{"formula": "Ni2HgSn", "sg": "P-3m1", "xc": "PET-OMat-S (machine-learned potential)", "volume [Å³ per atom]": 17.5}
{"formula": "CaSrHf2O6", "sg": "Amm2", "xc": "LDA", "remark": "doubtful", "hole mass (harmonic mean over directions) [m_e]": 1.702}
{"formula": "SnCdS2", "sg": "P4/mmm", "xc": "PBEsol", "density of states within about 0.2 eV of the Fermi level [states/eV per atom]": 0.178, "mean Fermi velocity [10⁵ m/s]": 7.411, "shear modulus (Hill average) [GPa]": 30.90, "Young's modulus (Hill average) [GPa]": 80.85, "elastic constant C11 [GPa]": 108.4, "elastic constant C12 [GPa]": 69.99}
{"formula": "AuCuSn8", "sg": "C222", "xc": "PBE", "lattice constant a [Å]": 6.646, "lattice constant b [Å]": 11.71, "lattice constant c [Å]": 6.526, "density [g/cm³]": 7.914, "mean distance to the nearest neighbour [Å]": 2.819, "shortest distance from Au to its first shell of neighbours [Å]": 2.907}
{"formula": "GaSb", "case": "at 3 GPa", "measured": "GaSb (zincblende, F-43m) at ambient pressure: band gap 0.81 eV (4 K)", "xc": "GLLB-SC", "theoretical smallest direct gap [eV]": 0.815}
{"formula": "NbC", "sg": "P6_3/mmc", "case": "lattice fixed to that of NbN", "xc": "r2SCAN", "density of states within about 0.2 eV of the Fermi level [states/eV per atom]": 0.214}
{"formula": "SnSi11", "sg": "P3m1", "case": "-2.25% biaxial strain in the (0001) plane, other dimensions held", "xc": "GFN1-xTB (tight binding)", "density of states within about 0.4 eV of the Fermi level [states/eV per atom]": 0.125, "energy relative to the unstrained cell [meV/atom]": 14.85, "mean in-plane stress, positive in tension [GPa]": -4.773}
{"formula": "LuNbP2I2", "sg": "Pm", "case": "biaxial ε∥ = +4.5%, (100) plane", "xc": "PBE+D3(BJ)", "volume [Å³ per atom]": 28.2}
{"formula": "Sc4InN5", "sg": "I4/mmm", "case": "uniaxially strained by +3% along [110]", "xc": "PBEsol", "energy relative to the unstrained cell [meV/atom]": 9.307, "uniaxial stress, positive in tension [GPa]": 8.388}
{"formula": "CdZn3S3Se", "sg": "Cm", "case": "biaxial ε∥ = +0.8%, (001) plane", "xc": "r2SCAN", "remark": "without LO-TO splitting", "top optical phonon [cm⁻¹]": 320}
{"formula": "PtNiSi4", "sg": "R-3m", "case": "at 2 GPa", "xc": "rev-vdW-DF2", "density of states within about 0.2 eV of the Fermi level [states/eV per atom]": 0.316}
{"formula": "Cu2ClI", "sg": "P4mm", "xc": "MACE-MPA-0+D3(BJ) (machine-learned potential)", "lowest optical phonon at the zone centre (negative if imaginary) [cm⁻¹]": 35.25}
{"formula": "CaF2", "sg": "Fm-3m", "measured": "band gap 12.0 eV (approximate value)", "xc": "GW (G₀W₀@PBE)", "theoretical band gap [eV]": 10.62}
{"formula": "Li4Cd2SiGeO8", "sg": "Pm", "xc": "r2SCAN", "theoretical smallest direct gap [eV]": 3.513}
{"formula": "Mg2CdZnO4", "sg": "Cm", "xc": "r2SCANh", "theoretical band gap [eV]": 2.64}
{"formula": "SiGe", "sg": "C2/m", "case": "biaxial ε∥ = -1.5%, (100) plane", "xc": "Tersoff (force field)", "volume [Å³ per atom]": 20.8}